First-principles data

Cu2HgSnS4 (Pmn21) by HSE06 -> calculated lowest direct bandgap 0.74 eV, calculated band gap in the presence of spin-orbit coupling 0.73 eV, calculated min. direct gap (incl. SOC) 0.73 eV; vs experimental value: Cu2HgSnS4 (I-42m): band gap = 0.83 eV (powder, UV/Vis/NIR diffuse reflectance)
Zn2CrO4 (Imma) by HSE06 -> calculated lowest direct bandgap 1.29 eV
HgInSeBr (P3m1, no. 156) by r²SCAN+rVV10 -> calculated lowest direct bandgap 1.36 eV, calculated band gap in the presence of spin-orbit coupling 1.30 eV
2H-TaSe2 (P63/mmc) by HSE06 -> calculated lowest direct bandgap 0.52 eV
Tb2SnS5 (Pbam, no. 55) by HSE06 (remark: 4f levels left out) -> calculated lowest direct bandgap 0.98 eV, calculated band gap in the presence of spin-orbit coupling 0.92 eV, calculated min. direct gap (incl. SOC) 0.98 eV
CsGeH (P2_1/m, no. 11) by HSE06 -> calculated lowest direct bandgap 1.42 eV, calculated band gap in the presence of spin-orbit coupling 0.97 eV
C10H10N8O6S (C2/c) by HSE06 -> calculated lowest direct bandgap 4.27 eV, calculated band gap in the presence of spin-orbit coupling 4.27 eV
BaPdSe2 (Cmcm) by HSE06 -> calculated lowest direct bandgap 1.04 eV, calculated band gap in the presence of spin-orbit coupling 0.99 eV, calculated min. direct gap (incl. SOC) 1.00 eV
Sr2SiS4 (Ama2) by HSE06 -> calculated lowest direct bandgap 4.43 eV, calculated band gap in the presence of spin-orbit coupling 4.41 eV; vs experimental value: Sr2SiS4 (P21/m): optical gap = 4.35 eV (roughly, the onset of absorption, at an unstated temperature, by diffuse reflectance, on a powder); Sr2SiS4 (monoclinic P21/m): band gap = 4.35 eV (powder, diffuse reflectance)
Sr3Ag2Fe2O5S2 (I4/mmm, no. 139) by HSE06 -> calculated lowest direct bandgap 2.52 eV
SrCoIO6 (P312) by r2SCAN -> calculated lowest direct bandgap 2.22 eV, calculated band gap in the presence of spin-orbit coupling 2.18 eV
Sr2MgP2 (Ibam, no. 72) by r²SCAN+rVV10 -> calculated lowest direct bandgap 1.57 eV